DFT results

formula	symmetry	system	observed	method	V/N [Å³/atom]
Co9Ta2W	R3m	ε_[11-20] = +0.75%, uniaxial	-	PBEsol	11.4
MnSiCO	Cm	-	-	MACE-MPA-0 (machine-learned potential)	11.9
AsIn4NSb2	R3m	-	-	PET-OMat-S (machine-learned potential)	29.3
Ba3H6N2Se12Sr	P-6	P = 2 GPa	-	PET-OMAD-S+D3(BJ) (machine-learned potential)	20.2
BInNSb	P3m1	(0001) biaxial strain, ε = +1.2%	-	r²SCAN	17.8
ordered Na0.5Li0.5Ge	C2/c	-	-	PET-OMat-S (machine-learned potential)	26.6
ordered Zr0.5Ti0.5I4	C2	(100) biaxial strain, ε = -1%	-	PBE+D3(BJ)	37.0
Al2Ga2InSb5	Cm	-	-	revTPSS	30.2
fcc Ir	-	-	volume = 14.15 Å³/atom (diffraction)	r²SCAN	14.3
Al2BiLaO6	I-42m	P = 1.5 GPa	-	MACE-MPA-0 (machine-learned potential)	11.1
CaMg2AsBi	P3m1	-	-	PBE	27.1
Li2IrO3	C2/m	-	-	PBEsol	12.7